At the PET-OMAD-S (machine-learned potential) level, dolomite CaMgC2O6 (R-3) shows a cell volume per atom of 11 Å^3/atom. As measured, CaMgC2O6 (R-3) has a volume of 10.69 Å³/atom (diffraction).
At the HSE06 level, Be4CsAs3 (P4/mmm) (ε = +3% along [001], all other strain components zero) shows a theoretical bandgap energy of 1.1 eV.
At the PBEsol level, Pb3S2Te (P-3m1) (ordering with P-3m1 symmetry, 33% of pairs unlike) shows a cell volume per atom of 28 Å^3/atom.
At the r2SCAN+D3(BJ)-ATM level, LiH4PCO3 (P2_1/c) (under uniaxial strain of -1.2% in the [010] direction) shows an electron effective mass m* of 0.61 m0.
According to r2SCAN, Ba2Cu4Sn3Bi (P-4m2) (+2% biaxial strain in the (100) plane) (remark: doubtful) has a density of states N(E) averaged over approximately EF ± 0.2 eV of 0.511 states/eV per atom.
At the AM05 level, V2S3 (R-3c) shows a theoretical bandgap energy of 0.0 eV.
At the HSE12 level, LaAg5Se4 (C2/m) shows a theoretical minimum direct energy gap of 0.882 eV.
At the r2SCAN level, AuAsS4 (C2/c) shows a hole effective mass (harmonic mean over directions) of 1.768 m0.